Computed values

DFT (PBEsol) run on gamma-germanium nitride in Fd-3m, #227, +1.5% isotropic strain within the (001) plane finished: strain energy per atom = 5.408 meV atom⁻¹, average in-plane stress (σ_xx + σ_yy)/2 (tensile > 0) = 5.628 GPa
r2SCAN meta-GGA run on monoclinic CrF8Rb2V in P2/c, #13 finished: highest spin moment of any atom = 2.880 μ_B
PBEsol+D3(BJ) run on trigonal Al3NP2 in P3m1, #156 finished: volume = 16.7 Å³ per atom
GFN1-xTB (tight binding) run on cubic gallium arsenide, (001) in-plane biaxial strain of -3%, no out-of-plane cell relaxation (remark: without LO-TO splitting) finished: highest Γ-point phonon frequency = 241 1/cm; vs measured: unstrained GaAs (F-43m): highest zone-centre phonon 269.1 cm⁻¹ (polycrystal, 295 K, micro-Raman)